Computed values

trigonal TiSiC₂ (P3m1, #156) by HSEsol => calculated energy band gap 1.70 eV
SnMoSSe3 (Cm) by LDA => calculated energy band gap 0.00 eV
AlBr3 (C2/m), sheet, 2 layers by r2SCAN+rVV10 => calculated energy band gap 4.43 eV
orthorhombic AlIn₂P₂As (Imm2, #44) by HSE06 => calculated energy band gap 1.68 eV
monoclinic NbYO₄(001) surface (P2/c, #13), 10.5 Å film by PBEsol => calculated energy band gap 3.48 eV; vs observed: NbYO4 (C2/c): optical gap 4.4 eV (at an unstated temperature, from Tauc plots of transmittance, on a single crystal)
orthorhombic In₄CuAg (Cmme, #67) by optB88-vdW => calculated energy band gap 0.00 eV
orthorhombic SnSiGe₂O₈ (Immm, #71) by optB88-vdW => calculated energy band gap 1.73 eV
monoclinic GaAlSc₄N₆ (C2/m, #12) by HSE06 => calculated energy band gap 1.81 eV
monoclinic MoWSe₄ (C2/m, #12), 2D sheet, 1 layer by HSE06@PBE => calculated energy band gap 2.06 eV; vs observed: Mo0.5W0.5Se2 (monolayer, P63/mmc): optical gap 1.63 eV (monolayer, 12 K, photoluminescence)
tetragonal ZnCd₂S₂Se(100) surface (I4̄m2, #119), 4.1 Å film by PBEsol => calculated energy band gap 1.93 eV
scheelite-type NaO₄I(001) surface, 11.4 Å film by r²SCAN => calculated energy band gap 2.82 eV
monoclinic AlGaSe₃(010) surface (Cm, #8), 5.7 Å film by vdW-DF => calculated energy band gap 0.99 eV
Sb₂Se₂Te, 2D sheet by WC => calculated energy band gap 0.74 eV
trigonal Al₂CS(112̄0) surface (P3m1, #156), 6.9 Å film by HSE06@PBE => calculated energy band gap 2.41 eV
Zn₆P₃I₂Cl, 2D sheet by HSE06@PBE => calculated energy band gap 1.76 eV
rhombohedral B₂O₃ (R3̄c, #167) by rev-vdW-DF2 => calculated energy band gap 4.58 eV; vs observed: B2O3 (amorphous): optical gap 7.2 eV (UV absorption edge)